Computed values

When Eu2SiZn3 [Pmc2_1, #26] is calculated with PBE+U, the largest spin moment on one atom is 6.740 μB.

We ran rev-vdW-DF2 on Mo3Te8V [P-6m2, #187] (under biaxial strain of +1.5% in the (0001) plane) and found that its largest spin moment on one atom is 0.845 μB, its energy relative to the unstrained cell is 4.614 meV/atom and its mean in-plane stress, positive in tension is 1.952 GPa.

When murashkoite (FeP) is calculated with DFT-PBE, the largest spin moment on one atom is 0.677 μB. Measurements on FeP (Pnma) find an ordered moment of 0.37 μB (MnP-type orthorhombic, helimagnetic, for Fe, neutron diffraction).

We ran DFT-PBEsol on Cl2CuFV [C2/m, #12] (remark: doubtful: it relaxed to a cell whose proportions differ from the given one's by over 8%) and found that its largest spin moment on one atom is 2.338 μB.

We ran DFT-PBE on AlO4V2 [I4_1/amd, #141] (under biaxial strain of -1% in the (001) plane) and found that its largest spin moment on one atom is 1.621 μB, its energy relative to the unstrained cell is 2.248 meV/atom and its mean in-plane stress, positive in tension is -3.606 GPa.

We ran PBEsol+U on CrLiMg6O8 [P4/mmm, #123] and found that its largest spin moment on one atom is 2.881 μB.

We ran hybrid DFT (HSE06) on a two-dimensional structure of Cl2Ni and found that its largest spin moment on one atom is 1.616 μB.

When LiMn2NaO3 [P2_12_12_1, #19] is calculated with DFT (r2SCAN), the largest spin moment on one atom is 4.350 μB.

When CuAgCr2Ti2S8 [Imm2] (+2% uniaxial strain along [100]) is calculated with DFT (r2SCAN), the largest spin moment on one atom is 2.998 μB, the energy relative to the unstrained cell is 2.269 meV/atom and the uniaxial stress, positive in tension is 2.061 GPa.

We ran PBE+U on FFeLi2O2 [P-3m1, #164] and found that its largest spin moment on one atom is 4.280 μB.

We ran DFT (LDA) on a sheet of CdNi2Br6 (-2% uniaxial strain in its plane, at right angles to a shortest lattice vector) and found that its largest spin moment on one atom is 1.309 μB, its energy relative to the unstrained cell is 2.075 meV/atom and its uniaxial stress, positive in tension is -0.855 N/m.

We ran DFT (r2SCAN) on As2Ba2MnO9 [P2_1/m, #11] and found that its largest spin moment on one atom is 2.850 μB.

We ran BLYP on CaMnSe2 [I4_1/amd, #141] and found that its largest spin moment on one atom is 4.271 μB.

When ordered TiTa0.5Nb0.5O4 [Pnc2, #30] is calculated with DFT-PBEsol, the largest spin moment on one atom is 0.415 μB.

We ran DFT (r2SCAN) on Cs2F2O5V2 [C2/c, #15] and found that its largest spin moment on one atom is 0.000 μB.

We ran DFT-PBE on Co3Ga2MnV2 [Pn-3m, #224] and found that its largest spin moment on one atom is 0.730 μB.

When CoO6Sb2Sc [C2/c, #15] is calculated with DFT (r2SCAN), the largest spin moment on one atom is 3.010 μB.

When AgCoCuF6 [P4_2nm, #102] is calculated with PBE+U, the largest spin moment on one atom is 2.870 μB.

We ran DFT-PBE on C4Fe3V3 [Amm2, #38] and found that its largest spin moment on one atom is 1.350 μB.

We ran DFT-PBEsol on Heusler Ni2SnV and found that its largest spin moment on one atom is 0.577 μB.

When Eu4I6O [P6_3mc, #186] is calculated with PBE+U, the largest spin moment on one atom is 6.740 μB.

When Cs2Mo3O12V [C2, #5] is calculated with PBE+U, the largest spin moment on one atom is 0.980 μB.

We ran PBE+U on Li3O8VZn4 [C2/m, #12] and found that its largest spin moment on one atom is 0.000 μB.

When MnNiTi2O6 [R3] is calculated with DFT (r2SCAN), the largest spin moment on one atom is 4.470 μB.